Calculated properties

DFT (PBE) run on InBr (Cmcm) finished: average volume per atom = 34 Å³/atom; vs measured: volume = 32.67 Å³/atom (diffraction)
r²SCANh run on LiMgP (P63mc) finished: average volume per atom = 18 Å³/atom